DFT results

compound, symmetry, system, method, remark, calculated smallest direct gap [eV], experiment
SnSiO4, P-421m, "(100) surface, 9.1 Å film", PBE0@PBE, -, 4.600, -
InGa3P4(010) surface, "Cm, no. 8", slab thickness = 5.9 Å, PBE0@PBE, -, 2.020, -
hafnium dioxide (HfO2), "P42/nmc, no. 137", "(100) facet, slab thickness = 12.6 Å", PBE, -, 3.565, bulk HfO2 (phase not stated): smallest direct gap 5.9 eV
Cd2P3I, "C2/c, no. 15", -, HSE06@PBE, -, 2.278, Cd2P3I (Cc): band gap 1.83 eV
CdPSe3, "R-3, no. 148", -, HSE06, -, 2.312, -
Mo3SeS5, "Cm, no. 8", -, HSE06@PBE, -, 1.514, -
Ga3As2Sb(010) surface, "Imm2, no. 44", slab thickness = 18.5 Å, PW91, -, 0.495, -
HZO (HfZrO4), "Pmmn, no. 59", "(010) facet, slab thickness = 3.6 Å", HSE06@PBE, -, 5.561, -
GaBP2(11-20) surface, "P3m1, no. 156", slab thickness = 7.0 Å, HSE06, -, 1.880, -
InAlO3, Cc, "(010) surface, 6.1 Å film", HSE06@PBE, -, 3.624, -
Al2NP, "P3m1, no. 156", -, HSE06, -, 0.352, -
clinopyroxene magnesium metagermanate(001) surface, -, slab thickness = 7.7 Å, PBE, "doubtful: the cells may differ in a second way, such as a distortion that only some of them made, so their differences needn't come from the stated change", 1.789, "bulk MgGeO3 (Pbca): optical gap 5.68 eV (polycrystal, 295 K, diffuse reflectance)"
PtS2, P-3m1, "sheet, 1 layer", PBEsol, -, 1.884, -
RbMo3Te3(0001) surface, "P63/m, no. 176", slab thickness = 4.6 Å, PBEsol, -, 0.159, -
indium(III) phosphide (InP), -, -, PBE, -, 0.689, band gap 1.42 eV (Varshni fit to 0 K)
RbAuO, "I4/mmm, no. 139", -, HSE06@PBE, -, 2.936, -
zirconium oxide (ZrO2), "P42/nmc, no. 137", "(100) facet, slab thickness = 5.4 Å", PBE0@PBE, -, 5.149, "ZrO2 (tetragonal, P42/nmc): smallest direct gap 5.87 eV (film, nanostructure, 5 nm layers in Al2O3 nanolaminate, Al2O3 absorption subtracted, optical transmission and reflection)"
lithium metatitanate (Li2TiO3), "Immm, no. 71", "(010) facet, slab thickness = 3.9 Å", PBEsol, -, 3.508, -
PbSnI4, "P2/m, no. 10", "nanosheet, N = 2 layers", HSE06@PBE, -, 2.801, -
ScAlN2(110) surface, "P4/mmm, no. 123", slab thickness = 12.9 Å, HSE06, -, 2.363, -
tetragonal BiOBr, P4/nmm, "sheet, 2 layers", rVV10, -, 2.393, "bulk BiOBr (P4/nmm): smallest direct gap 3.0 eV (293 K, optical absorption)"
HfSiC2(11-20) surface, "R3m, no. 160", slab thickness = 9.9 Å, HSE06@PBE, -, 1.694, -
ScGaO3(11-20) surface, "R3c, no. 161", slab thickness = 10.3 Å, HSE06, -, 4.851, -
Sr3CrN3, P63/m, "(0001) surface, 5.3 Å film", PBE, doubtful, 0.455, -